Crystal	Symmetry	Case	Functional	Remark	top zone-centre optical mode [cm⁻¹]	experimental value
NaBiSn2O6	R3	-	r2SCAN meta-GGA	without LO-TO splitting	736	-
IrNiIn4	P4/mmm	with the lattice vectors of IrNiSn4	DFT (PBEsol)	without LO-TO splitting	176	-
PbCdSnS3	P3m1	-	PET-OMAD-S (machine-learned potential)	without LO-TO splitting	258	-
Pb2Zn3STe4	R3m	-	PET-OMAD-S+D3(BJ) (machine-learned potential)	without LO-TO splitting	272	-
SrAuAs	P63/mmc	with the lattice vectors of SrAgAs	DFT-LDA	doubtful: differences from other cells or methods may come from unequal k-meshes, smearings or other settings; without LO-TO splitting	174	-
VCoGe	P63/mmc	-2.4% biaxial strain parallel to (0001)	DFT (PBEsol)	without LO-TO splitting	336	-
ZrFeRhGa	F-43m	-	DFT-LDA	without LO-TO splitting	231	-
chalcostibite copper antimony disulfide	Pnma	-1.6% biaxial strain parallel to (001)	DFT (PBEsol)	without LO-TO splitting	352	CuSbS2 (chalcostibite, Pnma): highest zone-centre phonon 335 cm⁻¹ (film, Raman)